DFT results

When Ta2SrLi2S7 (No. 139) is calculated with HSE06, the calculated band gap is 0.00 eV.
We ran PET-OMAD-S (machine-learned potential) on Sn5Li13 (No. 164) (+0.8% uniaxial deformation along [1-100]) and found that its energy relative to the unstrained cell is 0.157 meV/atom and its uniaxial stress, positive in tension is 0.367 GPa.
Experiment gives CsPbI3 (Pnma) a volume of 44.39 Å³/atom (293 K, diffraction). When CsPbI3 (Pm-3m) is calculated with MS2, the volume is 49.8 Å³ per atom.
When a two-dimensional structure of ZrHf2S2Se4 (uniaxial strain εyy = +0.75%, y in-plane and ⊥ shortest lattice vector) is calculated with HSE06@PBE, the calculated band gap is 1.68 eV.